Li4SeO5 [C2/c], vanadium substituting for Se, 1 in 4 | GW (G0W0@r2SCAN) | calculated largest gap near EF: 3.184 eV | calculated energy gap between occupied and unoccupied states: 2.183 eV
Cd6S2Se3Te [P3m1], neutral Cd vacancy (VCd) (site 6 of 6), 48-atom cell | LDA (remark: doubtful) | calculated largest gap near EF: 0.250 eV
Na2AgTlF6 [R3], In substituting for Tl (InTl), 1 in 4 | HSE06 | calculated largest gap near EF: 2.849 eV | calculated energy gap between occupied and unoccupied states: 2.849 eV
SnSSe [P3m1], neutral Se-on-S antisite defect (SeS) (site 3 of 4), 36-atom cell | HSE06+D3(BJ) | calculated largest gap near EF: 1.193 eV | calculated energy gap between occupied and unoccupied states: 1.193 eV; vs expt.: SnSSe (alloy, P-3m1): band gap 1.59 eV (nanostructure, diffuse reflectance)
ordered Mg0.5Zn0.5S [Pmc2_1], Ga substituting for Zn (GaZn), 1 in 8 | Hartree-Fock (remark: doubtful) | calculated largest gap near EF: 5.900 eV
ordered Mg0.5Zn0.5O [P3m1] | mBJ | calculated largest gap near EF: 3.351 eV | calculated energy gap between occupied and unoccupied states: 3.351 eV; vs expt.: Mg0.5Zn0.5O (alloy): band gap 4.5 eV (film, metastable solid solution)
Pb3Se2Te [P-3m1] | r2SCAN | calculated largest gap near EF: 0.813 eV | calculated energy gap between occupied and unoccupied states: 0.813 eV
Cd7Se5Te2 [I-4m2] | r2SCAN | calculated largest gap near EF: 0.877 eV | calculated energy gap between occupied and unoccupied states: 0.877 eV
stannite-type CZGSe, Ru substituting for Cu (RuCu), 1 in 8 | HSE06 | calculated largest gap near EF: 0.382 eV | calculated energy gap between occupied and unoccupied states: 0.382 eV | total spin magnetic moment of the cell: 3 Bohr magnetons | highest spin moment of any atom: 2.054 Bohr magnetons; vs expt.: undoped Cu2ZnGeSe4 (phase not stated): band gap 1.6 eV (direct)
SbAsS3 [Pnma], Cl substituting for S (ClS) (2-fold site), 1 in 24 | r2SCAN+D3(BJ) | calculated largest gap near EF: 1.043 eV | calculated energy gap between occupied and unoccupied states: 0.000 eV; vs expt.: SbAsS3 (amorphous): optical gap 1.93 eV (film, 298 K, indirect allowed Tauc fit, as-prepared, optical transmission)
Ag2Te2Se [P-1], Mn substituting for Ag (MnAg) (next to 3 Ag and 5 Te), 1 in 12 | HSE06 (remark: doubtful: the moment doesn't fit the electron count, so bands are partly filled on this k-mesh) | calculated largest gap near EF: 0.367 eV | calculated energy gap between occupied and unoccupied states: 0.000 eV | total spin magnetic moment of the cell: 4.244 Bohr magnetons | highest spin moment of any atom: 4.448 Bohr magnetons
ordered In0.4Al0.6P0.2Sb0.8 [Imm2], Ge substituting for Sb (GeSb) (site 2 of 4), 1 in 20 | TASK | calculated largest gap near EF: 1.101 eV | calculated energy gap between occupied and unoccupied states: 0.000 eV
zinc-blende indium(III) arsenide [F-43m], Re substituting for In (ReIn), 1 in 16 | HSE06 (remark: doubtful) | calculated largest gap near EF: 0.267 eV; vs expt.: undoped InAs (zincblende, F-43m): band gap 0.35 eV (300 K)
TlGeSbBr6 [P312] | LDA | calculated largest gap near EF: 1.715 eV | calculated energy gap between occupied and unoccupied states: 1.715 eV
Ga2Al2NP3 [R3m] | DSH | calculated largest gap near EF: 0.880 eV | calculated energy gap between occupied and unoccupied states: 0.880 eV
ordered Mg0.5Cd1.5SnO4 [Imm2], In substituting for Sn (InSn), 1 in 4 | HSE06 | calculated largest gap near EF: 1.678 eV | calculated energy gap between occupied and unoccupied states: 0.000 eV | total spin magnetic moment of the cell: 1 Bohr magnetons | highest spin moment of any atom: 0.198 Bohr magnetons